* barium titanate (Amm2): GGA-PBE average volume per atom 13.7 Å³ per atom; vs measured: volume = 12.85 Å³/atom (diffraction)
* Mn3CuAs2 (Pnma): GGA-PBE average volume per atom 13.7 Å³ per atom
* α-lithium metaborate, -2.25% uniaxial strain along [001]: GGA-PBEsol average volume per atom 9.1 Å³ per atom; vs measured: unstrained LiBO2 (P21/c): volume = 9.26 Å³/atom (diffraction)
* CuAu-I ordered As₂GaIn, -0.5% biaxial strain in the (001) plane: LDA average volume per atom 24.7 Å³ per atom